Calculated properties

According to BLYP, Ti2CuAl (Amm2) has an average DOS within approximately ±0.2 eV of the Fermi level of 1.238 states/eV per atom and a Fermi velocity averaged over the Fermi surface of 1.891 10⁵ m/s.
According to AM05+SOC, Au2Nb (P6/mmm) has an average DOS within approximately ±0.2 eV of the Fermi level of 0.309 states/eV per atom and a Fermi velocity averaged over the Fermi surface of 6.276 10⁵ m/s.
At the r2SCAN level, Co2TiP2 (P-3m1) shows an average DOS within approximately ±0.2 eV of the Fermi level of 0.667 states/eV per atom, a ħω_p (directional average) of 3.941 eV, an ab-plane unscreened plasma frequency of 3.819 eV, an intraband plasma frequency ω_p (E ∥ c) of 4.174 eV, a (ρλ)_avg over directions of 11.76 10⁻¹⁶ Ω m² and a (ρλ)_ab of 12.00 10⁻¹⁶ Ω m².
According to SCAN+rVV10, NiCoZrHf (Amm2) (+1% biaxial strain in the (001) plane) has an average DOS within approximately ±0.2 eV of the Fermi level of 0.792 states/eV per atom and a Fermi velocity averaged over the Fermi surface of 3.014 10⁵ m/s.
At the HSE06 level, Pd2AgZn (P4/mmm) (on the lattice of Au2AgZn) shows an average DOS within approximately ±0.2 eV of the Fermi level of 0.206 states/eV per atom.
According to HSE06, MgLa2Ca (P4/mmm) (on the lattice of CaLa2Zn) has an average DOS within approximately ±0.2 eV of the Fermi level of 0.627 states/eV per atom and a Fermi velocity averaged over the Fermi surface of 3.657 10⁵ m/s.
At the LDA level, Al2Mo2Ti (P4/mbm) shows an average DOS within approximately ±0.2 eV of the Fermi level of 0.384 states/eV per atom.
According to r2SCAN, AlZnSm2 (P4/mmm) (on the lattice of Sm2ZnIn) has an average DOS within approximately ±0.2 eV of the Fermi level of 2.536 states/eV per atom, a Fermi velocity averaged over the Fermi surface of 1.100 10⁵ m/s, a spin polarization near E_F of 75.61 % and a largest atomic spin magnetic moment of 5.739 μ_B.
According to r2SCAN+D3(BJ)-ATM, LaHf2Zn (P4/mmm) has an average DOS within approximately ±0.2 eV of the Fermi level of 0.615 states/eV per atom and a Fermi velocity averaged over the Fermi surface of 3.416 10⁵ m/s.
According to AM05, blue gold (In2Au) (-0.5% biaxial strain in the (110) plane) has an average DOS within approximately ±0.2 eV of the Fermi level of 0.348 states/eV per atom and a Fermi velocity averaged over the Fermi surface of 11.46 10⁵ m/s.
At the PBEsol level, Ru2Ni2SrBaGe4 (C222) (on the lattice of BaCaNi2Ru2Ge4) shows an average DOS within approximately ±0.2 eV of the Fermi level of 0.442 states/eV per atom.
At the WC level, ZnAgSrSi2 (I-4m2) shows an average DOS within approximately ±0.2 eV of the Fermi level of 0.234 states/eV per atom.
At the PBEsol level, RuCo8 (I4/mmm) (remark: doubtful: two programs disagree under PBEsol) shows an average DOS within approximately ±0.2 eV of the Fermi level of 1.485 states/eV per atom and a spin polarization near E_F of -29.09 %.
According to PBEsol, Mn2SrAs2 (P-3m1) (remark: not the ground state) has an average DOS within approximately ±0.2 eV of the Fermi level of 0.741 states/eV per atom, a spin polarization near E_F of -0.10 % and a largest atomic spin magnetic moment of 2.324 μ_B. When Mn2SrAs2 (trigonal CaAl2Si2-type, P-3m1) is measured, the ordered moment is 3.6 μB (for Mn, neutron diffraction).
At the vdW-DF-cx level, hexagonal SnNi3 (-1.6% biaxial strain in the (10-10) plane) shows an average DOS within approximately ±0.2 eV of the Fermi level of 0.577 states/eV per atom.
At the PBEsol level, InCuNi2 (P4/mmm) (on the lattice of Pd2CuIn) shows an average DOS within approximately ±0.2 eV of the Fermi level of 0.430 states/eV per atom, a Fermi velocity averaged over the Fermi surface of 3.617 10⁵ m/s, a largest atomic spin magnetic moment of 0.000 μ_B, a ħω_p (directional average) of 3.870 eV, an ab-plane unscreened plasma frequency of 3.329 eV and an intraband plasma frequency ω_p (E ∥ c) of 4.770 eV.
According to rVV10+SOC, AuBrCl (P2_1/m) has an average DOS within approximately ±0.2 eV of the Fermi level of 0.760 states/eV per atom.
According to OFR2, La3FeSb (P4mm) has an average DOS within approximately ±0.2 eV of the Fermi level of 0.812 states/eV per atom.
According to r2SCAN, Ag2Zr2Ca (I4/mmm) (on the lattice of CaZr2Pt2) has an average DOS within approximately ±0.2 eV of the Fermi level of 1.328 states/eV per atom, a ħω_p (directional average) of 3.774 eV, an ab-plane unscreened plasma frequency of 3.695 eV, an intraband plasma frequency ω_p (E ∥ c) of 3.927 eV, a (ρλ)_avg over directions of 11.30 10⁻¹⁶ Ω m² and a (ρλ)_ab of 11.83 10⁻¹⁶ Ω m².
According to r2SCAN, BaAgGa3 (I4mm) (+1.6% biaxial strain in the (001) plane) has an average DOS within approximately ±0.2 eV of the Fermi level of 0.412 states/eV per atom and an average in-plane stress (tensile positive) of 1.220 GPa.
According to rev-vdW-DF2, TlCuTe2 (I-42d) has an average DOS within approximately ±0.2 eV of the Fermi level of 0.134 states/eV per atom.
At the HSE06 level, BiLa2As (R-3m) shows an average DOS within approximately ±0.2 eV of the Fermi level of 0.096 states/eV per atom.
At the r2SCAN level, BiAgBa (P-6m2) (on the lattice of BaAgSb) shows an average DOS within approximately ±0.2 eV of the Fermi level of 0.156 states/eV per atom and a Fermi velocity averaged over the Fermi surface of 2.281 10⁵ m/s.
At the PBEsol level, W4Ti (I4/m) shows an average DOS within approximately ±0.2 eV of the Fermi level of 0.549 states/eV per atom, a VRH shear modulus G of 117.3 GPa, a Hill-averaged Young's modulus of 307.8 GPa, a c11 of 428.5 GPa, a c12 of 208.2 GPa and a c13 of 178.4 GPa.